Crystal, Symmetry, Case, Functional, Remark, Result, lab value
orthorhombic calcium nickel oxide (Ca3Ni2O5), "Immm, No. 71", -, PET-OMat-S (machine-learned potential), -, minimum optical phonon frequency ω_min at the Γ point (imaginary modes negative) 73.53 cm-1, -
tetragonal indium aluminum phosphide (In2Al3P5), "I-4m2, No. 119", -, DFT-PBEsol, -, formation energy per atom -0.41 eV/atom, -
tetragonal barium phosphide (BaP2), "I4_1/amd, No. 141", -, AM05, -, formation energy per atom -0.75 eV/atom, -
TmBi2O4I, P4/mmm, -, DFT-PBEsol, -, formation energy per atom -1.89 eV/atom, -
TaNb3AsP3, Pmm2, -, DFT-PBEsol, without LO-TO splitting, highest phonon wavenumber at q = 0 (without LO–TO splitting) 393 cm-1, -
orthorhombic Ge3 Ru1 Si1 W1, "Amm2, No. 38", -, DFT-HSE06, -, density of states within about 0.2 eV of the Fermi energy 0.496 states/eV per atom, -
In2Ga4PAs5, Pmm2, -2.4% uniaxial strain along [001], DFT-r2SCAN, -, elastic strain energy 3.233 meV atom⁻¹; uniaxial stress (tension positive) -1.740 GPa, -
trigonal molybdenum iridium silicide (MoIr2Si2), "P-3m1, No. 164", -, DFT-HSE06, -, second-order elastic constant C33 260.6 GPa; second-order elastic constant C44 88.59 GPa; Poisson's ratio (Voigt–Reuss–Hill average) 0.349; aggregate compressional wave velocity V_P 5.345 km/s; transverse acoustic velocity v_T in polycrystalline form 2.572 km/s; Debye characteristic temperature from elastic data 352.7 K, -
monoclinic Pb1 S2 Se2 Si1, "C2, No. 5", -, DFT-PBEsol, doubtful: the gap is so narrow that the bands may be inverted, conduction-band effective mass 0.39 mₑ, -
orthorhombic C1 Ge3 Si4, "Amm2, No. 38", -, DFT-PBEsol, -, average volume per atom 18.3 Å3/atom, -
tetragonal S1 Se2 Te1 Zn4, "I-42m, No. 121", -, r²SCAN0+SOC, -, calculated E_g^dir 3.254 eV, -
rhombohedral Bi2 S3 Sb2 Te3, "R-3m, No. 166", -, r²SCAN+D3(BJ), -, formation energy per atom -0.30 eV/atom, -
tetragonal titanium cobalt hydride (Ti2CoH2), "I4/mmm, No. 139", -, MS-PBEl, -, calculated band gap E_g 0.00 eV, -
tetragonal Ce-Pd-Ga compound CePdGa6, "P4/mmm, No. 123", -, PBEsol+U+SOC, -, net spin moment 0.03 μB/atom, "saturation moment per atom = 0.1375 μB (layered tetragonal, single crystal, in a saturating field, 2 K, SQUID magnetization)"
BaSc2Te4, Cccm, -, DFT-PBEsol, -, average volume per atom 37.0 Å3/atom, -
Hf3ZrTi2Au3Cu3, Cmm2, "+2.4% uniaxial strain along [001], other dimensions held", DFT-r2SCAN, -, density of states within about 0.4 eV of the Fermi energy 0.529 states/eV per atom; elastic strain energy 6.177 meV atom⁻¹; uniaxial stress (tension positive) 4.608 GPa, -